DFT results

Be₂IZr₂ in P6̄m2, #187
functional: PBE
formation energy from the elements: -0.34 eV/atom

BrCl₂Gd in P2₁/m, #11
functional: r²SCAN+rVV10
formation energy from the elements: -2.50 eV/atom

B₂PrRu₃ in P6/mmm, #191
functional: r2SCAN
formation energy from the elements: -0.43 eV/atom

ordered Cd₀.₂Zn₀.₈Cl₂ in R3̄m, #166
functional: r²SCAN+rVV10
formation energy from the elements: -1.40 eV/atom

OsPtSi in Pnma, #62
functional: r2SCAN
formation energy from the elements: -0.33 eV/atom

Pt₃Y in R3̄m, #166
functional: r2SCAN
formation energy from the elements: -1.04 eV/atom
expt.: Pt3Y (Pm-3m): formation enthalpy -347.6 kJ/mol (direct synthesis calorimetry)

Cs₂S₄Zn₃ in Ibam, #72
functional: PBEsol
formation energy from the elements: -1.00 eV/atom

hexagonal osmium diboride
functional: r2SCAN
formation energy from the elements: -0.22 eV/atom

Lu2YON2 in Immm
functional: PBE
formation energy from the elements: -2.15 eV/atom

Cl₃CuO₂Y₂ in P2₁/m, #11
functional: r²SCAN+rVV10
formation energy from the elements: -2.72 eV/atom

AlB₅V₂ in R3̄m, #166
functional: r2SCAN
formation energy from the elements: -0.55 eV/atom

Nd₂O₂Te (neodymium oxytelluride) in I4/mmm, #139
functional: r2SCAN
formation energy from the elements: -3.17 eV/atom

Na3TbICl5 in P3c1
functional: r²SCAN+rVV10
formation energy from the elements: -2.20 eV/atom

Fe₂HfSi₂ in I4/mmm, #139
functional: r2SCAN
formation energy from the elements: -0.50 eV/atom

GaInS₃ in Cmc2₁, #36
functional: r²SCAN+rVV10
formation energy from the elements: -0.80 eV/atom

RuSiTh in P4/nmm, #129
functional: r2SCAN
formation energy from the elements: -0.85 eV/atom